Simulation summary

PET-OMAD-S (machine-learned potential) gives tetragonal AuHf2 in No. 139 a G_VRH of 42.28 GPa, an isotropic Young's modulus in the Voigt–Reuss–Hill (VRH) scheme of 114.5 GPa, an elastic stiffness coefficient c11 of 179.7 GPa, an elastic stiffness coefficient c12 of 79.42 GPa, an elastic stiffness coefficient c13 of 127.8 GPa and an elastic stiffness coefficient c33 of 157.9 GPa.
PBEsol predicts that B2 RuV in No. 221 has a G_VRH of 88.62 GPa, an isotropic Young's modulus in the Voigt–Reuss–Hill (VRH) scheme of 240.2 GPa, an elastic stiffness coefficient c11 of 361.7 GPa, an elastic stiffness coefficient c12 of 233.3 GPa, an elastic stiffness coefficient c44 of 110.0 GPa and a ν (Hill average) of 0.355.
PET-OMAD-S (machine-learned potential) predicts that cubic OSTi in No. 198 has a G_VRH of 55.51 GPa, an isotropic Young's modulus in the Voigt–Reuss–Hill (VRH) scheme of 148.4 GPa, an elastic stiffness coefficient c11 of 234.3 GPa, an elastic stiffness coefficient c12 of 109.4 GPa, an elastic stiffness coefficient c44 of 51.31 GPa and a ν (Hill average) of 0.336.
PBEsol gives cubic Cl4LiNa3 in No. 221 a G_VRH of 16.61 GPa, an isotropic Young's modulus in the Voigt–Reuss–Hill (VRH) scheme of 41.46 GPa, a highest phonon frequency at q = 0 for the cell used in the calculation of 213.2 cm^-1, a ν (Hill average) of 0.248, a longitudinal sound velocity v_l (polycrystalline) of 4.772 km s⁻¹ and a polycrystalline shear wave velocity of 2.762 km s⁻¹.
PET-OMAD-S (machine-learned potential) gives Heusler AlHfPd2 in No. 225 a G_VRH of 24.06 GPa, an isotropic Young's modulus in the Voigt–Reuss–Hill (VRH) scheme of 68.71 GPa, an elastic stiffness coefficient c11 of 186.0 GPa, an elastic stiffness coefficient c12 of 144.2 GPa, an elastic stiffness coefficient c44 of 26.41 GPa and a ν (Hill average) of 0.428.
PET-OMat-S+D3(BJ) (machine-learned potential) gives trigonal Al2GaP2Sb in No. 156 a G_VRH of 32.53 GPa, an isotropic Young's modulus in the Voigt–Reuss–Hill (VRH) scheme of 84.19 GPa, an elastic stiffness coefficient c11 of 112.5 GPa, an elastic stiffness coefficient c12 of 41.09 GPa, an elastic stiffness coefficient c13 of 42.37 GPa and an elastic stiffness coefficient c33 of 139.4 GPa.
PBE predicts that SiGe7 in P-43m has a G_VRH of 45.84 GPa, an isotropic Young's modulus in the Voigt–Reuss–Hill (VRH) scheme of 110.4 GPa, a highest phonon frequency at q = 0 for the cell used in the calculation of 361.4 cm^-1, an enthalpy of mixing ΔH_mix with respect to pure Fd-3m germanium and Fd-3m silicon of 11.88 meV atom⁻¹, a ν (Hill average) of 0.204 and a theoretical Vickers hardness (H_v, empirical model) of 6.922 GPa.
PBEsol gives tetragonal Cd2STe in No. 115 a G_VRH of 14.87 GPa, an isotropic Young's modulus in the Voigt–Reuss–Hill (VRH) scheme of 40.59 GPa, an elastic stiffness coefficient c11 of 76.84 GPa, an elastic stiffness coefficient c12 of 30.59 GPa and an elastic stiffness coefficient c13 of 43.56 GPa.
PBEsol gives antifluorite sodium sulphide in No. 225 a G_VRH of 18.52 GPa, an isotropic Young's modulus in the Voigt–Reuss–Hill (VRH) scheme of 45.99 GPa, an elastic stiffness coefficient c11 of 55.83 GPa, an elastic stiffness coefficient c12 of 16.56 GPa, an elastic stiffness coefficient c44 of 17.82 GPa and a highest phonon frequency at q = 0 for the cell used in the calculation of 246.5 cm^-1. Measurements on Na2S (Fm-3m) find a C11 of 81.4 GPa (antifluorite), a C12 of 33.4 GPa (antifluorite) and a C44 of 21.3 GPa (antifluorite).
PET-OMAD-S (machine-learned potential) predicts that trigonal BaGaHSn in No. 156 has a G_VRH of 26.14 GPa, an isotropic Young's modulus in the Voigt–Reuss–Hill (VRH) scheme of 64.27 GPa, an elastic stiffness coefficient c11 of 93.39 GPa, an elastic stiffness coefficient c12 of 24.30 GPa, an elastic stiffness coefficient c13 of 24.80 GPa and an elastic stiffness coefficient c33 of 44.00 GPa.
EAM (force field) gives tetragonal AlCoCu2 in No. 99 (remark: doubtful: it relaxed to a cell whose proportions differ from the given one's by over 8%) a G_VRH of 31.34 GPa, an isotropic Young's modulus in the Voigt–Reuss–Hill (VRH) scheme of 85.55 GPa, an elastic stiffness coefficient c11 of 116.4 GPa, an elastic stiffness coefficient c12 of 101.2 GPa, an elastic stiffness coefficient c13 of 101.1 GPa and an elastic stiffness coefficient c33 of 111.7 GPa.
PET-MAD-S 1.6 (machine-learned potential) predicts that cubic CaPd in No. 221 (at the lattice parameters of CaCd) has a G_VRH of 11.75 GPa, an isotropic Young's modulus in the Voigt–Reuss–Hill (VRH) scheme of 28.50 GPa, an elastic stiffness coefficient c11 of 42.80 GPa, an elastic stiffness coefficient c12 of 3.38 GPa, an elastic stiffness coefficient c44 of 8.20 GPa and a ν (Hill average) of 0.212.
PET-OMAD-S (machine-learned potential) predicts that antifluorite rubidium sulfide has a G_VRH of 7.34 GPa, an isotropic Young's modulus in the Voigt–Reuss–Hill (VRH) scheme of 19.55 GPa, an elastic stiffness coefficient c11 of 31.73 GPa, an elastic stiffness coefficient c12 of 13.07 GPa, an elastic stiffness coefficient c44 of 6.25 GPa and a ν (Hill average) of 0.331.
LDA predicts that rhombohedral AlGaN2 in No. 166 has a G_VRH of 191.1 GPa, an isotropic Young's modulus in the Voigt–Reuss–Hill (VRH) scheme of 461.5 GPa, an elastic stiffness coefficient c11 of 578.1 GPa, an elastic stiffness coefficient c12 of 128.9 GPa and an elastic stiffness coefficient c13 of 82.48 GPa.
PBEsol predicts that tetragonal BInN2 in No. 115 (+0.5% biaxial strain parallel to (001)) has a G_VRH of 113.4 GPa, an isotropic Young's modulus in the Voigt–Reuss–Hill (VRH) scheme of 289.2 GPa, an elastic stiffness coefficient c11 of 387.1 GPa, an elastic stiffness coefficient c12 of 72.50 GPa and an elastic stiffness coefficient c13 of 153.2 GPa.
PBEsol predicts that rhombohedral Mg2O6SnTi in No. 146 has a G_VRH of 80.09 GPa, an isotropic Young's modulus in the Voigt–Reuss–Hill (VRH) scheme of 205.9 GPa, a highest phonon frequency at q = 0 for the cell used in the calculation of 669.9 cm^-1, a MgTiO3–MgSnO3 mixing energy (R-3 endmembers as reference) of 28.59 meV atom⁻¹, a ν (Hill average) of 0.285 and a longitudinal sound velocity v_l (polycrystalline) of 7.458 km s⁻¹.
PBEsol predicts that In3P2As in I-4m2 has a G_VRH of 30.34 GPa, an isotropic Young's modulus in the Voigt–Reuss–Hill (VRH) scheme of 78.40 GPa, an elastic stiffness coefficient c11 of 110.2 GPa, an elastic stiffness coefficient c12 of 28.79 GPa and an elastic stiffness coefficient c13 of 49.75 GPa.
PBEsol predicts that delafossite CuLaO2 in No. 166 has a G_VRH of 26.92 GPa, an isotropic Young's modulus in the Voigt–Reuss–Hill (VRH) scheme of 74.66 GPa, an elastic stiffness coefficient c11 of 165.4 GPa, an elastic stiffness coefficient c12 of 71.56 GPa and an elastic stiffness coefficient c13 of 79.56 GPa.
PET-OMAD-S (machine-learned potential) gives tetragonal C4Nb2TaV in No. 119 a G_VRH of 150.2 GPa, an isotropic Young's modulus in the Voigt–Reuss–Hill (VRH) scheme of 384.0 GPa, an elastic stiffness coefficient c11 of 584.9 GPa, an elastic stiffness coefficient c12 of 142.9 GPa, an elastic stiffness coefficient c13 of 137.4 GPa and an elastic stiffness coefficient c33 of 588.9 GPa.
PBEsol predicts that tetragonal AsNaZn in No. 129 has a G_VRH of 23.58 GPa, an isotropic Young's modulus in the Voigt–Reuss–Hill (VRH) scheme of 59.74 GPa, an elastic stiffness coefficient c11 of 101.4 GPa, an elastic stiffness coefficient c12 of 15.63 GPa and an elastic stiffness coefficient c13 of 21.71 GPa.
PET-OMAD-S (machine-learned potential) predicts that cubic gold diantimonide in No. 205 (external pressure of 4 GPa) has a G_VRH of 26.02 GPa, an isotropic Young's modulus in the Voigt–Reuss–Hill (VRH) scheme of 71.95 GPa, an elastic stiffness coefficient c11 of 144.6 GPa, an elastic stiffness coefficient c12 of 80.59 GPa, an elastic stiffness coefficient c44 of 22.65 GPa and a ν (Hill average) of 0.382.
PET-OMAD-S (machine-learned potential) predicts that half-Heusler zirconium nickel tin in No. 216 has a G_VRH of 69.66 GPa, an isotropic Young's modulus in the Voigt–Reuss–Hill (VRH) scheme of 176.3 GPa, an elastic stiffness coefficient c11 of 238.1 GPa, an elastic stiffness coefficient c12 of 69.01 GPa, an elastic stiffness coefficient c44 of 61.19 GPa and a highest phonon frequency at q = 0 for the cell used in the calculation of 231.8 cm^-1. As measured, ZrNiSn (F-43m) has a shear modulus of 85 GPa (half-Heusler, isotropic polycrystal, printed as c44, RUS) and a Young's modulus of 241.1 GPa (half-Heusler, polycrystal, nanoindentation).
PET-OMAD-S (machine-learned potential) predicts that cubic LiNa7Se4 in No. 215 has a G_VRH of 13.89 GPa, an isotropic Young's modulus in the Voigt–Reuss–Hill (VRH) scheme of 35.28 GPa, a highest phonon frequency at q = 0 for the cell used in the calculation of 253.0 cm^-1, a Li2Se–Na2Se mixing energy (Fm-3m endmembers as reference) of 18.83 meV atom⁻¹, a ν (Hill average) of 0.270 and a longitudinal sound velocity v_l (polycrystalline) of 4.058 km s⁻¹.
LDA gives zinc blende boron phosphide a G_VRH of 168.2 GPa, an isotropic Young's modulus in the Voigt–Reuss–Hill (VRH) scheme of 382.2 GPa, an elastic stiffness coefficient c11 of 357.1 GPa, an elastic stiffness coefficient c12 of 84.19 GPa, an elastic stiffness coefficient c44 of 193.4 GPa and a ν (Hill average) of 0.136. Experiment gives it a shear modulus of 136 GPa, a Young's modulus of 324 GPa, a C11 of 315 GPa (zincblende), a C12 of 100 GPa (zincblende, 298 K, Brillouin scattering), a C44 of 160 GPa (293 K) and a Poisson's ratio of 0.19.
PET-OMAD-S (machine-learned potential) gives Na2LiY3S6 in C2/m a G_VRH of 27.94 GPa, an isotropic Young's modulus in the Voigt–Reuss–Hill (VRH) scheme of 69.97 GPa, a highest phonon frequency at q = 0 for the cell used in the calculation of 275.3 cm^-1, a NaYS2–LiYS2 mixing energy (R-3m endmembers as reference) of 9.142 meV atom⁻¹, a ν (Hill average) of 0.252 and a longitudinal sound velocity v_l (polycrystalline) of 5.046 km s⁻¹.
PBEsol predicts that rhombohedral BeSe2Zn in No. 160 (+1% biaxial strain parallel to (0001)) has a G_VRH of 36.71 GPa, an isotropic Young's modulus in the Voigt–Reuss–Hill (VRH) scheme of 93.17 GPa, an elastic stiffness coefficient c11 of 117.8 GPa, an elastic stiffness coefficient c12 of 40.97 GPa and an elastic stiffness coefficient c13 of 37.09 GPa.
PBEsol gives Ga2AlN3 in I-4m2 a G_VRH of 109.2 GPa, an isotropic Young's modulus in the Voigt–Reuss–Hill (VRH) scheme of 275.9 GPa, an elastic stiffness coefficient c11 of 376.1 GPa, an elastic stiffness coefficient c12 of 55.37 GPa and an elastic stiffness coefficient c13 of 152.6 GPa.
PBEsol gives rock-salt CsBr in Fm-3m a G_VRH of 5.71 GPa, an isotropic Young's modulus in the Voigt–Reuss–Hill (VRH) scheme of 14.88 GPa, an elastic stiffness coefficient c11 of 29.99 GPa, an elastic stiffness coefficient c12 of 3.85 GPa and an elastic stiffness coefficient c44 of 3.03 GPa. As measured, CsBr (Pm-3m) has a shear modulus of 8.8 GPa and a Young's modulus of 22.4 GPa (polycrystal, 293 K, Hill average computed from single-crystal elastic constants).
PET-OMAD-S (machine-learned potential) predicts that rock salt tin monoselenide has a G_VRH of 22.42 GPa, an isotropic Young's modulus in the Voigt–Reuss–Hill (VRH) scheme of 59.40 GPa, an elastic stiffness coefficient c11 of 136.3 GPa, an elastic stiffness coefficient c12 of 16.61 GPa, an elastic stiffness coefficient c44 of 9.94 GPa and a highest phonon frequency at q = 0 for the cell used in the calculation of 72.95 cm^-1. In the lab, SnSe (α, Pnma) shows a shear modulus of 16 GPa and a Young's modulus of 39 GPa.
PBEsol gives AlBP2 in P-4m2 (-1% uniaxial strain along [100]) a G_VRH of 75.08 GPa, an isotropic Young's modulus in the Voigt–Reuss–Hill (VRH) scheme of 185.9 GPa, an E(ε) − E(0) of 1.090 meV atom⁻¹, a stress along the uniaxial loading direction (positive for tension) of -2.072 GPa and a ν (Hill average) of 0.238.
PET-OMAD-S (machine-learned potential) predicts that AlB2P2As in I-4m2 has a G_VRH of 72.46 GPa, an isotropic Young's modulus in the Voigt–Reuss–Hill (VRH) scheme of 181.1 GPa, an elastic stiffness coefficient c11 of 222.7 GPa, an elastic stiffness coefficient c12 of 43.80 GPa, an elastic stiffness coefficient c13 of 81.82 GPa and an elastic stiffness coefficient c33 of 230.7 GPa.
PBE+D3(BJ) gives brucite H2MgO2 in No. 164 (uniaxial strain ∥ [11-20]: -0.5%) a G_VRH of 43.52 GPa, an isotropic Young's modulus in the Voigt–Reuss–Hill (VRH) scheme of 104.4 GPa, an E(ε) − E(0) of 0.129 meV atom⁻¹, a stress along the uniaxial loading direction (positive for tension) of -0.770 GPa and a ν (Hill average) of 0.200. Experimentally, unstrained H2MgO2 (P-3m1) has a shear modulus of 35.8 GPa (Brillouin elastic constants).